formula	symmetry	method	remark	result	experimental value
CaInMg	I4/mmm	PET-OMat-S (machine-learned potential)	-	shear modulus (Hill average) 17.11 GPa; Young's modulus (Hill average) 43.49 GPa; elastic constant C11 41.73 GPa; elastic constant C12 26.84 GPa; elastic constant C13 23.14 GPa; elastic constant C33 55.89 GPa	-
AuCaPd	Imma	PET-OMat-S (machine-learned potential)	-	shear modulus (Hill average) 37.04 GPa; Young's modulus (Hill average) 97.59 GPa; Poisson's ratio (Hill average) 0.317; longitudinal speed of sound in a polycrystal 3.855 km/s; transverse speed of sound in a polycrystal 1.994 km/s; elastic Debye temperature 243.2 K	-
GeRu4Zr3	Im-3m	PET-OMat-S (machine-learned potential)	-	shear modulus (Hill average) 82.91 GPa; Young's modulus (Hill average) 216.8 GPa; highest zone-centre vibration of the computed cell 247.9 cm⁻¹; energy of mixing from RuGe and RuZr in the Pm-3m structure -44.23 meV/atom; Poisson's ratio (Hill average) 0.308; longitudinal speed of sound in a polycrystal 5.618 km/s	-
AgHg2InSe3Te	Cm	DFT-PBEsol	-	shear modulus (Hill average) 14.13 GPa; Young's modulus (Hill average) 38.70 GPa; highest zone-centre vibration of the computed cell 196.1 cm⁻¹; energy of mixing from AgHg2InSe4 and AgHg2InTe4 in the I-42m structure 5.655 meV/atom; Poisson's ratio (Hill average) 0.370; longitudinal speed of sound in a polycrystal 3.130 km/s	-
Co3Mn2RuSn2	Fmmm	MACE-MPA-0 (machine-learned potential)	-	shear modulus (Hill average) 79.58 GPa; Young's modulus (Hill average) 208.3 GPa; highest zone-centre vibration of the computed cell 279.3 cm⁻¹; energy of mixing from MnCo2Sn and MnRu2Sn in the P4/mmm structure 32.40 meV/atom; Poisson's ratio (Hill average) 0.309; longitudinal speed of sound in a polycrystal 5.585 km/s	-
AuPbZr	P-6m2	DFT-PBEsol	-	shear modulus (Hill average) 33.58 GPa; Young's modulus (Hill average) 91.18 GPa; elastic constant C11 168.8 GPa; elastic constant C12 120.5 GPa; elastic constant C13 71.84 GPa; elastic constant C33 126.4 GPa	-
As2Au6O6SSe	R3	MACE-MPA-0 (machine-learned potential)	-	shear modulus (Hill average) 6.80 GPa; Young's modulus (Hill average) 18.82 GPa; elastic constant C11 40.93 GPa; elastic constant C12 27.40 GPa; elastic constant C13 18.76 GPa; elastic constant C33 34.09 GPa	-
Ga2MnO4	I-4	DFT (LDA)	-	shear modulus (Hill average) 25.96 GPa; Young's modulus (Hill average) 71.23 GPa; elastic constant C11 109.7 GPa; elastic constant C12 89.28 GPa; elastic constant C13 82.06 GPa; elastic constant C33 107.9 GPa	-
CGeY2	R-3m	PET-OMat-S (machine-learned potential)	-	shear modulus (Hill average) 45.44 GPa; Young's modulus (Hill average) 114.2 GPa; elastic constant C11 147.3 GPa; elastic constant C12 47.13 GPa; elastic constant C13 45.34 GPa; elastic constant C33 133.9 GPa	-
Ag2GeHgS2SeTe	P1	MACE-MPA-0 (machine-learned potential)	-	shear modulus (Hill average) 10.93 GPa; Young's modulus (Hill average) 29.93 GPa; Poisson's ratio (Hill average) 0.370; longitudinal speed of sound in a polycrystal 3.002 km/s; transverse speed of sound in a polycrystal 1.366 km/s; elastic Debye temperature 152.9 K	-
La4Pt2Si5Ge	Fmm2	PET-OMat-S (machine-learned potential)	-	shear modulus (Hill average) 51.08 GPa; Young's modulus (Hill average) 128.5 GPa; highest zone-centre vibration of the computed cell 393.5 cm⁻¹; energy of mixing from La2PtGe3 and La2PtSi3 in the Pmm2 structure -3.910 meV/atom; Poisson's ratio (Hill average) 0.257; longitudinal speed of sound in a polycrystal 4.663 km/s	-
InTe	Pnnm	DFT-PBEsol	-	shear modulus (Hill average) 24.47 GPa; Young's modulus (Hill average) 62.93 GPa; Poisson's ratio (Hill average) 0.286; longitudinal speed of sound in a polycrystal 3.435 km/s; transverse speed of sound in a polycrystal 1.880 km/s; elastic Debye temperature 203.0 K	InTe (I4/mcm): Debye temperature = 169 K (single crystal, calorimetric, T^3 term of the specific heat)
CrNiO3	R-3	CHGNet 0.3.0 (machine-learned potential)	-	shear modulus (Hill average) 40.14 GPa; Young's modulus (Hill average) 109.1 GPa; elastic constant C11 197.3 GPa; elastic constant C12 122.5 GPa; elastic constant C13 94.77 GPa; elastic constant C33 157.6 GPa	-
SSe2Zr3	R32	hybrid DFT (HSE06)	-	shear modulus (Hill average) 87.45 GPa; Young's modulus (Hill average) 216.4 GPa; highest zone-centre vibration of the computed cell 308.4 cm⁻¹; energy of mixing from ZrS and ZrSe in the P-6m2 structure 19.98 meV/atom; Poisson's ratio (Hill average) 0.237; longitudinal speed of sound in a polycrystal 6.135 km/s	-
AgSSeY	R-3m	MACE-MPA-0 (machine-learned potential)	-	shear modulus (Hill average) 16.46 GPa; Young's modulus (Hill average) 45.03 GPa; elastic constant C11 79.09 GPa; elastic constant C12 56.69 GPa; elastic constant C13 40.35 GPa; elastic constant C33 79.99 GPa	-
AlCl8Cu2Ga	C2	Hartree-Fock	doubtful: it relaxed to a cell whose proportions differ from the given one's by over 8%	shear modulus (Hill average) 2.27 GPa; Young's modulus (Hill average) 5.59 GPa; highest zone-centre vibration of the computed cell 499.0 cm⁻¹; energy of mixing from CuGaCl4 and CuAlCl4 in the I-4 structure 0.036 meV/atom; Poisson's ratio (Hill average) 0.231; longitudinal speed of sound in a polycrystal 1.813 km/s	-